Computed values

Li (space group Im-3m); optB86b-vdW; shear modulus (isotropic average) 4.45 GPa; effective isotropic Young modulus Y 12.0 GPa; ν (polycrystalline) 0.351; elastic tensor component C11 14.5 GPa; elastic tensor component C12 12.9 GPa; elastic tensor component C13 12.9 GPa [experiment: shear modulus 4.24 GPa (bcc, 298 K), Young's modulus 11.7 GPa (bcc), Poisson's ratio 0.35 (298 K, Hill average of elastic constants measured by nanoindentation), C11 13.5 GPa (cubic, single crystal, 298 K, adiabatic), C12 11.44 GPa (bcc, single crystal, 298 K)]
Y11Pt4Al9 (space group Cmmm); r²SCAN; platinum electric field gradient (Vzz) 40.8 ×10²¹ V/m²; platinum electric field gradient (EFG) asymmetry parameter 0.55
Ba2MnF6 (space group P-3m1); r²SCAN + spin-orbit coupling; manganese orbital moment m_orb for S ∥ a 0.002 μB; Mn orbital moment for magnetization along [0.50 1 0.01] 0.002 μB
Li2EuHfF8 (space group I-4); r²SCAN + spin-orbit coupling; magnetocrystalline anisotropy constant -0.30 MJ/m³; anisotropy energy E_ani -0.27 meV per magnetic atom
SnSbSe3 (space group P2_1/m); r²SCAN+rVV10; square root of the b-axis mean-square displacement of Sn at 298 K 0.107 angstrom; square root of the b-axis mean-square displacement of Sb at 298 K 0.101 angstrom
Hg2SnBr2 (space group R-3m); r²SCAN+rVV10; mercury electric field gradient (Vzz) -2.76 ×10²¹ V/m²; mercury electric field gradient (EFG) asymmetry parameter 0.00; Hg quadrupolar coupling magnitude 25.8 MHz; highest ν_NQR(Hg) 12.9 MHz
ScCo2NiC (space group P4/mmm); r²SCAN + spin-orbit coupling; nickel orbital moment m_orb for S ∥ a 0.008 μB
Ca2HfO4 (space group Pbam), N at the O position (NO), 4g site at (0.23, 0.04, 0), under growth conditions most favorable to the defect; r²SCAN with HSE06 band edges; E_f(q = +2, EF = E_VBM) 0.20 eV
MoN/GaSb(001); r²SCAN; areal energy density of the interface 0.80 J m-2
Nb4AuSnC2 (space group P-6m2); r²SCAN; carbon electric field gradient (Vzz) -0.01 ×10²¹ V/m²
CHAgO2 (space group Pccn); r²SCAN+rVV10 shifted to the HSE06 gap; photon energy at which the direct absorption coefficient reaches 10 μm⁻¹ 5.63 eV
PdTaF6 (space group I4/mmm); r²SCAN; net spin moment 0.0 μB per atom